| Crystal | Symmetry | Case | Method | Volume per atom [Å^3/atom] | lab value |
|---|---|---|---|---|---|
| ordered CdS₀.₂₅Se₀.₇₅ | Pmn2₁ | at a pressure of 1.5 GPa | DFT (PBEsol) | 26.5 | - |
| ZrPtGe | F-43m | - | r2SCAN meta-GGA | 19.6 | ZrPtGe (Pnma): volume = 16.91 Å³/atom (295 K, diffraction) |
| NaLuO₂ | P6₃/mmc | at a pressure of 6 GPa | PET-MAD-S 1.6 (machine-learned potential) | 12.4 | - |
| Ti₂CdCl₄ | C2/m | at a pressure of 2 GPa | rVV10 | 22.7 | - |